DFT results

Rb₂Cu₂ThS₄ in C2/m by r2SCAN => formation energy -1.42 eV per atom
Fe₃PtSb₈ in P2/m by r2SCAN => formation energy -0.07 eV per atom
Sr₂AsBr in R3̄m by r2SCAN => formation energy -1.85 eV per atom
alpha-PbO by optB86b-vdW => formation energy -1.19 eV per atom [measured: formation enthalpy -51.5 kcal/mol (litharge, 298 K)]
Hf3TaAl2C2 in P3m1 by r²SCAN+rVV10 => formation energy -0.74 eV per atom
Zn2Si2As3P in C2 by r²SCAN+rVV10 => formation energy -0.29 eV per atom
chalcopyrite BeSnAs₂ by r²SCANh => formation energy -0.27 eV per atom
ZrSeS₂ in P2₁/m by vdW-DF3-opt2 => formation energy -1.22 eV per atom
Ca5Zr3F22 in P21212 by r²SCAN+rVV10 => formation energy -4.22 eV per atom
chalcopyrite CuAlSe2 in I-42d by r2SCAN => formation energy -0.75 eV per atom
Ta₆W₅Rh in Immm by r²SCAN+rVV10 => formation energy -0.20 eV per atom
CaBe7Cd8Ge16P32 in I-4, no spin by r²SCANh => formation energy -0.22 eV per atom
Cu₂BeSiS₄ in I4̄ by HSE06 => formation energy -0.76 eV per atom
LiLa₈Zn₇C₈ in Cm by r2SCAN => formation energy -0.31 eV per atom
Zn3TeSe2 in Cc by r²SCAN+rVV10 => formation energy -0.72 eV per atom
Sr3Ni2Al9 in Immm by r²SCAN+rVV10 => formation energy -0.29 eV per atom
CsCl-type IrGa in Pm-3m by r2SCAN => formation energy -0.43 eV per atom [measured: formation enthalpy -86.6 kJ/mol, or -0.449 eV per atom (give or take 0.019, by direct synthesis calorimetry)]
La₃Ru₂Ge₄ in C2/m by r²SCAN+rVV10 => formation energy -0.79 eV per atom
Sc6Cu2Ga in Immm by r2SCAN => formation energy -0.28 eV per atom
cubic Sc₂O₃, no spin by r²SCAN+rVV10 => formation energy -3.91 eV per atom [measured: Sc2O3 (Ia-3): formation enthalpy -1908 kJ/mol (298 K, Kubaschewski thermochemical tables)]
RbCrF6 in R-3 by r²SCAN+U => formation energy -2.62 eV per atom
Ba₃Ti₂O₇ in Fmm2 by HSE06 => formation energy -3.15 eV per atom
Y3In5 in Cmcm by r2SCAN => formation energy -0.62 eV per atom
Y₃ZrO in Pm3̄m by r²SCAN+rVV10 => formation energy -1.19 eV per atom